Simulation summary

vdW-DF-C09 gives the (001) surface of FeB-type MnB (space group Pnma) (8.1 Å film) a calculated band gap Eg of 0.00 eV. Experimentally, bulk MnB (Pnma) has a band gap of 0 eV (a metal, no gap).
r2SCAN+D3(BJ) gives a neutral missing W atom (v_W) in ZrWS₃Se (space group P3m1, No. 156) (supercell size: 24 atoms) a near-Fermi-level density of states (DOS, window half-width ≈ 0.4 eV) of 0.432 states/eV per atom.
SevenNet-l3i5 (machine-learned potential) gives Al₂In₃As₂Sb₃ (space group Imm2, No. 44) a compression modulus of 46 GPa.
PET-OMAD-S (machine-learned potential) gives A15 AuNb₃ a compression modulus of 178 GPa.
DFT (PBEsol) predicts that a neutral Nb-on-Cu antisite (Nb_Cu) in Cu₂Nb (space group Fd3̄m, No. 227) (24-atom simulation cell, Cu-rich chemical potentials) has an E_f of -0.71 eV.
DFT (PBEsol) predicts that Ge-site Sb (Sb_Ge) in antifluorite Mg₂Ge (1/8 substitution) has a ΔE_sub of 0.05 eV.
WC gives the (112̄0) TaScBa₂S₆ surface (space group R3̄, No. 148) (film thickness 14.1 Å) a calculated band gap Eg of 0.86 eV.
DFT (PBEsol) gives tetragonal PbTiO3 (space group P4mm) a lattice parameter along the a axis of 3.871 Å and a unit cell dimension c of 4.232 Å. Measurements on it find a = 3.897 Å (tetragonal perovskite, ceramic, X-ray diffraction).
HSE06 hybrid DFT gives Zn₃CoO₄ (space group Pm, No. 6) a maximum site-projected spin moment of 2.460 Bohr magnetons.
DFT (PBEsol) predicts that Ga2Te2Se (space group Cc) has an average electron effective mass of 0.22 m_e.
WC gives the (110) LiInO surface (space group P4/mmm, No. 123) (film thickness 8.3 Å) (remark: doubtful: it includes the strain energy of another functional's geometry) a surface energy per unit area of 0.46 J m-2.
rev-vdW-DF2 gives a sheet of Sb4S3Te3 (space group Cm) (2 layers) (remark: doubtful) a valence band maximum below the vacuum level of 5.83 eV.
RPBE gives CsTiI3 (space group Pm-3m) a maximum site-projected spin moment of 1.618 Bohr magnetons.
DFT (PBEsol) gives the neutral H interstitial (Hᵢ) in ordered Mg₀.₅Zn₀.₅O (space group P4̄m2, No. 115) (supercell size: 32 atoms) a largest displacement magnitude among host-lattice atoms of 0.295 Å.
DFT (PBE) gives a neutral Al-on-P antisite (Al_P) (site 1 of 3) in ordered AlP₀.₇₅As₀.₂₅ (space group R3m, No. 160) (supercell size: 32 atoms) a mean radial displacement of the defect's first coordination shell (positive outward) of 0.151 Å and a largest displacement magnitude among host-lattice atoms of 0.212 Å.
DFT (PBE) gives GaAgK₂F₆ (space group Fm3̄m, No. 225) a V/N of 16.3 Å^3/atom.
r2SCAN meta-GGA gives Fe2CoNi2 (space group Cm) a spin polarization ratio near the Fermi energy of -65.70 % and a maximum site-projected spin moment of 2.983 Bohr magnetons.
r2SCAN meta-GGA predicts that Sn₃Co₂Fe (space group Pmma, No. 51) has a near-Fermi-level density of states (DOS, window half-width ≈ 0.4 eV) of 0.797 states/eV per atom, a spin polarization ratio near the Fermi energy of -32.52 % and a maximum site-projected spin moment of 2.527 Bohr magnetons.
optB86b-vdW gives a two-dimensional crystal of ordered GaTe₀.₅Se₀.₅ (space group R3m, No. 160) (3 monolayers) a calculated band gap Eg of 0.54 eV. As measured, GaTe0.5Se0.5 (alloy, monoclinic, C2/m) has a band gap of 1.8 eV (nanostructure, photoluminescence).
DFT (PBEsol) gives the (100) PtF₄ surface (space group Fdd2, No. 43) (film thickness 11.6 Å) an avg. NN distance rNN of 1.891 Å, a separation of the film's two opposite outermost atomic planes of 11.72 Å and a shortest nearest-neighbor distance of 1.849 Å.
DFT-LDA predicts that the (001) rocksalt PbTe surface (space group Fm3̄m, No. 225) (film thickness 12.9 Å) (remark: doubtful: it includes the strain energy of another functional's geometry) has a surface energy per unit area of 0.33 J m-2.
PET-OMat-S (machine-learned potential) gives the (110) NaCl-type NaI surface (film thickness 11.3 Å) a surface energy per unit area of 0.18 J m-2.
HSE06@PBE predicts that a two-dimensional crystal of PbI₂ (space group Cmce, No. 64) (1-layer-thick film) has a calculated smallest direct gap of 3.579 eV. Measurements on PbI2 (R-3m) find a band gap of 2.98 eV (film, 1 layer, scanning tunnelling spectroscopy).
DFT-LDA predicts that Hf₂Si (space group I4/mcm, No. 140) has a near-Fermi-level density of states (DOS, window half-width ≈ 0.4 eV) of 0.455 states/eV per atom.
rev-vdW-DF2 predicts that a two-dimensional crystal of orthorhombic GeS (space group Pnma, No. 62) (4 monolayers) has an electron affinity χ of 3.82 eV. Experimentally, GeS (Pnma) has an electron affinity of 4.11 eV (photoemission ionisation energy minus band gap).
SCAN predicts that As-site Sn (Sn_As) in LiAsF₆ (space group R3̄, No. 148) (1/4 substitution) (remark: doubtful: it includes the strain energy of another functional's geometry) has a ΔE_sub of 1.82 eV.
DFT (PBEsol) predicts that the (010) BiNaS₂ surface (space group Fdd2, No. 43) (film thickness 5.8 Å) has a valence band maximum below the vacuum level of 4.97 eV.
LAK predicts that cubic BaTiO3 (space group Pm-3m) has an average electron effective mass of 0.67 m_e. When BaTiO3 (P4mm) is measured, the electron mass is 6.5 m_e.
PET-MAD-S 1.6 (machine-learned potential) gives Sn-site In (In_Sn) in cubic SnBaO₃ (1/8 substitution) a ΔE_sub of 1.98 eV.
DFT (PBEsol) gives the (112̄0) MgSiN₂ surface (space group R3m, No. 160) (film thickness 9.2 Å) a valence band maximum below the vacuum level of 4.75 eV.
DFT (PBE) gives MnMg₂B₆ (space group C2/m, No. 12) a near-Fermi-level density of states (DOS, window half-width ≈ 0.2 eV) of 0.293 states/eV per atom, a spin polarization ratio near the Fermi energy of 0.49 % and a maximum site-projected spin moment of 2.693 Bohr magnetons.
DFT (PBE) gives the (001) Ni₄HfAs₂ surface (space group P4₂/mnm, No. 136) (film thickness 5.6 Å) a surface energy per unit area of 1.56 J m-2.